We ran GGA-PBEsol on CsCl-type TlBr (space group Pm-3m) (remark: without LO-TO splitting) and found that its highest optical phonon frequency at Γ is 40 1/cm. When it is measured, the zone-centre TO phonon is 43 cm⁻¹ (infrared reflectivity oscillator fit). When Hf<sub>3</sub>SnPb<sub>2</sub>O<sub>9</sub> (space group P4/mmm) is calculated with SevenNet-l3i5 (machine-learned potential), the formation energy is -2.51 eV per atom. When In<sub>2</sub>Ag<sub>2</sub>CsAs<sub>3</sub> (space group P-4m2) (biaxial ε<sub>∥</sub> = +0.75%, (001) plane) is calculated with PW91, the calculated band gap is 0.00 eV. When Sn2Pb2SeTe3 (space group Pm) is calculated with GGA-PBEsol, the harmonic mean of the directional hole effective masses is 0.204 m_0. When PbGeO<sub>2</sub> (space group Cm) (under an applied pressure of 8 GPa) is calculated with GLLB-SC, the electron band mass is 0.35 m_0. When B<sub>3</sub>P<sub>2</sub>N (space group Cmc2<sub>1</sub>) is calculated with HSE06@PBE, the calculated minimum vertical band gap is 2.695 eV. When Pt<sub>2</sub>TaSe<sub>6</sub> (space group P-3m1) is calculated with DFT-LDA, the density of states N(E) averaged over approximately E<sub>F</sub> ± 0.2 eV is 0.329 states/eV per atom. When VInO<sub>3</sub> (space group R3c) (-2.4% uniaxial deformation along [0001]) is calculated with PET-OMat-S (machine-learned potential), the energy relative to the unstrained structure is 3.331 meV per atom and the σ<sub>uniaxial</sub> (tensile > 0) is -3.557 GPa. When zinc blende CdTe (space group F-43m) (biaxially strained by +1.5% in the (001) plane, cell otherwise fixed) is calculated with r²SCAN+D3(BJ), the energy relative to the unstrained structure is 4.177 meV per atom and the average in-plane stress (σ<sub>xx</sub> + σ<sub>yy</sub>)/2 (tensile > 0) is 1.284 GPa. We ran GGA-PBE on NbNa<sub>3</sub>Se<sub>4</sub> (space group I-43m) (remark: without LO-TO splitting) and found that its highest optical phonon frequency at Γ is 289 1/cm. We ran GGA-PBE on AlFe<sub>3</sub>B (space group Pm-3m) and found that its magnetic moment is 0.81 μB per atom. We ran PBE+D3(BJ) on ZrHf<sub>2</sub>Se<sub>6</sub> (space group P-3m1) (biaxial ε<sub>∥</sub> = -1%, (0001) plane) (remark: doubtful: the gap is so narrow that the bands may be crossed or inverted) and found that its calculated band gap is 0.06 eV. We ran r²SCAN on K2CoNiF6 (space group P4/mmm) (remark: doubtful: a missing or small moment may come from starting with too little spin, or none) and found that its calculated band gap is 0.00 eV. When Mg2TiHfO6 (space group R3) is calculated with GGA-PBEsol (remark: doubtful), the harmonic mean of the directional hole effective masses is 2.849 m_0. When Fe6PtGe (space group P4/mmm) (-1.6% uniaxial strain along [001]) is calculated with GGA-PBE, the average transverse strain is 0.717 %. We ran MACE-MPA-0 (machine-learned potential) on NaCl-type AlAs and found that its VRH shear modulus G is 38.17 GPa, its aggregate Young's modulus Y (VRH) is 99.12 GPa, its second-order elastic constant C<sub>11</sub> is 152.7 GPa, its second-order elastic constant C<sub>12</sub> is 46.65 GPa, its second-order elastic constant C<sub>44</sub> is 30.57 GPa and its Poisson's ratio from the Hill-averaged bulk and shear moduli is 0.298. In the lab, AlAs (F-43m) shows a shear modulus of 44 GPa, a Young's modulus of 116 GPa and a Poisson's ratio of 0.27. When AlPtMo<sub>3</sub>Nb<sub>3</sub> (space group R3) is calculated with PET-OMAD-S (machine-learned potential) (remark: without LO-TO splitting), the highest optical phonon frequency at Γ is 313 1/cm. We ran r²SCAN on CaAl2SnO6 (space group R32) and found that its a-axis lattice constant is 5.202 angstrom, its length of lattice vector c is 12.78 angstrom, its density ρ is 5.135 g/cm³, its mean NN distance is 1.936 angstrom, its smallest first-neighbour distance of calcium is 2.231 angstrom and its longest Ca–neighbour distance in the first coordination sphere is 2.231 angstrom. We ran GGA-PBEsol on NbLiO<sub>3</sub> (space group Cmcm) and found that its cell volume per atom is 13.9 Å³/atom. Measurements on NbLiO3 (R3c) find a volume of 10.62 Å³/atom (293 K, diffraction). When Cs2BaZrS4 (space group P-3m1) (at 1 GPa) is calculated with GGA-PBE, the volumetric change is -3.655 %. We ran PBE0@PBE on ZrCdO<sub>2</sub>Br<sub>2</sub> (space group P4mm) (lattice fixed to that of PbZrO<sub>2</sub>Br<sub>2</sub>) and found that its calculated minimum vertical band gap is 3.961 eV. We ran r²SCAN on α-GaN (biaxial ε<sub>∥</sub> = -1%, (0001) plane) and found that its energy relative to the unstrained structure is 3.278 meV per atom and its average in-plane stress (σ<sub>xx</sub> + σ<sub>yy</sub>)/2 (tensile > 0) is -4.690 GPa. We ran r²SCAN on Al<sub>2</sub>GaSc<sub>3</sub>N<sub>6</sub> (space group Amm2) (biaxial ε<sub>∥</sub> = +2.4%, (100) plane) and found that its cell volume per atom is 12.2 Å³/atom. When TiNbO<sub>4</sub> (space group Pmn2<sub>1</sub>) is calculated with r²SCAN, the cell volume per atom is 11.1 Å³/atom. When Ta<sub>2</sub>O<sub>5</sub> (space group Cmmm) (under an applied pressure of 7.5 GPa) is calculated with GW (G0W0 from PBEsol), the calculated minimum vertical band gap is 4.270 eV. When Ta2O5 (Amm2) at ambient pressure is measured, the band gap is 4.0 eV (powder, diffuse reflectance). We ran GGA-PBEsol on FeB-type ZrSi and found that its cell volume per atom is 17.3 Å³/atom. Experimentally, it has a volume of 17.41 Å³/atom (diffraction). When Ag3Cu3Al2 (space group R-3m) is calculated with EAM (force field) (remark: without LO-TO splitting), the highest optical phonon frequency at Γ is 242 1/cm. We ran GGA-PBEsol on TiCa<sub>2</sub>GeN<sub>4</sub> (space group I-4) and found that its cell volume per atom is 13.7 Å³/atom. When TiEuO<sub>3</sub> (space group Pm-3m) is calculated with GGA-PBEsol, the density ρ is 7.052 g/cm³, the mean NN distance is 2.100 angstrom, the a-axis lattice constant is 3.879 angstrom and the mean bond length between the Eu site and its 12 nearest neighbours is 2.743 angstrom. Measurements on it find a density of 6.952 g/cm³ (perovskite type, X-ray cell volume) and a = 3.908 Å (295 K, laboratory powder XRD). We ran GGA-PBE on ordered Zr<sub>0.5</sub>Ti<sub>0.5</sub>Si<sub>2</sub> (space group F222) (under an applied pressure of 2.5 GPa) and found that its calculated band gap is 0.00 eV. We ran GGA-PBE on Au (space group Fm-3m) (under an applied pressure of 8 GPa) and found that its cell volume per atom is 17.1 Å³/atom. Measurements on Au (Fm-3m) at ambient pressure find a volume of 16.96 Å³/atom (diffraction). We ran PET-OMAD-S (machine-learned potential) on Cu<sub>2</sub>MgN<sub>2</sub> (space group P-3m1) and found that its formation energy is 0.14 eV per atom.